We ran r²SCAN on HfTaNb2C4 (space group P-6m2) (1 + 1 superlattice) and found that its theoretical energy gap is 0.0 eV. We ran PW91 on ordered In<sub>0.5</sub>Al<sub>0.5</sub>N (space group No. 26) and found that its theoretical energy gap is 1.4 eV. Experiment gives In0.5Al0.5N (alloy, wurtzite, P63mc) an optical gap of 2.56 eV (film, sputtered on sapphire, degenerate n-type 10^20-10^21 cm-3, Burstein-Moss shifted). When Hf<sub>2</sub>O<sub>8</sub>SnZr (space group No. 65) (2 + 2 superlattice) is calculated with HSE06@PBE, the theoretical energy gap is 4.5 eV. When a two-dimensional crystal of SSeV (two layers, turned 180°, Se over V) is calculated with revPBE, the theoretical energy gap is 0.0 eV. We ran PBE+D3(BJ) on a two-dimensional crystal of ordered InTe<sub>0.5</sub>Se<sub>0.5</sub> (two layers, turned 180°, Se over Te) and found that its theoretical energy gap is 0.9 eV. When a sheet of SnZnSe2 (two layers, parallel, Se over Zn) is calculated with HSE03, the theoretical energy gap is 1.0 eV. When cubic CsGeBr3 (space group Pm-3m) is calculated with HSE06, the theoretical energy gap is 1.0 eV. When ClF<sub>2</sub>La<sub>2</sub>Sb (space group No. 99) is calculated with r²SCAN, the theoretical energy gap is 0.5 eV. We ran GW (G₀W₀@PBE) on rutile O<sub>2</sub>Ti and found that its theoretical energy gap is 3.1 eV. Experimentally, O2Ti (P42/mnm) has a band gap of 3.0 eV (rutile). We ran PBE on ordered In<sub>0.5</sub>Ga<sub>0.5</sub>N (space group No. 8) and found that its theoretical energy gap is 0.3 eV. In the lab, In0.5Ga0.5N (alloy, wurtzite, P63mc) shows a band gap of 1.75 eV (film, 295 K, optical absorption). When ordered In<sub>0.5</sub>Al<sub>0.5</sub>As (space group No. 26) is calculated with HSE06, the theoretical energy gap is 1.6 eV. When CrMoN<sub>2</sub> (space group No. 194) is calculated with PBE, the theoretical energy gap is 0.0 eV. When ordered MgS<sub>0.5</sub>Te<sub>0.5</sub> (space group No. 160) is calculated with MS2, the theoretical energy gap is 2.0 eV. When C<sub>3</sub>NbTaTi (space group No. 156) is calculated with r²SCAN, the theoretical energy gap is 0.0 eV. We ran PBEsol on a two-dimensional crystal of NbSSe and found that its theoretical energy gap is 0.0 eV. We ran WC on CTa (space group No. 186) and found that its theoretical energy gap is 0.0 eV. When HfO<sub>6</sub>Pb<sub>2</sub>Zr (space group No. 99) (2 + 2 superlattice) is calculated with HSE06@PBE (remark: doubtful: the step to a band edge, which was taken from another method's bands, may not hold here), the theoretical energy gap is 3.4 eV. When a sheet of SbGaSe2S (two layers, parallel, Se over S) is calculated with PBE+D3(BJ), the theoretical energy gap is 0.5 eV. We ran HSE06 on a sheet of WSe2 (two layers, turned 180°, Se over W) and found that its theoretical energy gap is 1.9 eV. We ran LDA on CsPSn (space group No. 186) and found that its theoretical energy gap is 0.5 eV. When a two-dimensional crystal of ordered In<sub>0.5</sub>Ga<sub>0.5</sub>S (two layers, parallel, S over S) is calculated with HSE06@PBE, the theoretical energy gap is 2.4 eV. We ran HSE03 on a sheet of GeBi2SeTe3 (two layers, turned 180°, Se over Bi) (remark: doubtful: the step to a band edge, which was taken from another method's bands, may not hold here) and found that its theoretical energy gap is 0.0 eV. We ran B3LYP on ordered W<sub>0.5</sub>Mo<sub>0.5</sub>Se<sub>2</sub> (space group No. 187) and found that its theoretical energy gap is 1.7 eV. Measurements on W0.5Mo0.5Se2 (monolayer, P63/mmc) find an optical gap of 1.63 eV (monolayer, 12 K, photoluminescence). When HfSnS3Se (space group P3m1) is calculated with HSE06@PBE, the theoretical energy gap is 1.2 eV. We ran HSEsol on a two-dimensional crystal of In<sub>2</sub>S<sub>3</sub> (two layers, parallel, S over a deeper S) and found that its theoretical energy gap is 1.5 eV. We ran PBE on ordered Hf<sub>0.5</sub>Zr<sub>0.5</sub>O<sub>2</sub> (space group No. 51) (2 + 2 superlattice) and found that its theoretical energy gap is 4.0 eV. We ran r2SCAN+rVV10 on Se<sub>4</sub>SnV (space group No. 164) and found that its theoretical energy gap is 0.0 eV. When InGaNAs (space group Pmm2) is calculated with SCAN, the theoretical energy gap is 0.0 eV. When NiPdSi<sub>2</sub> (space group No. 59) is calculated with r²SCAN, the theoretical energy gap is 0.0 eV. When a sheet of Sb2SSeTe (two layers, parallel, Te over Se) is calculated with PBE+D3(BJ), the theoretical energy gap is 0.3 eV. When Ge4SSe3 (space group Pm) is calculated with LDA, the theoretical energy gap is 0.7 eV. In the lab, GeS0.25Se0.75 (alloy, Pnma) shows a band gap of 1.27 eV (nanostructure, diffuse reflectance). We ran r²SCAN on ordered Hf<sub>0.5</sub>Zr<sub>0.5</sub>Co<sub>2</sub> (space group No. 216) (1 + 1 superlattice) and found that its theoretical energy gap is 0.0 eV.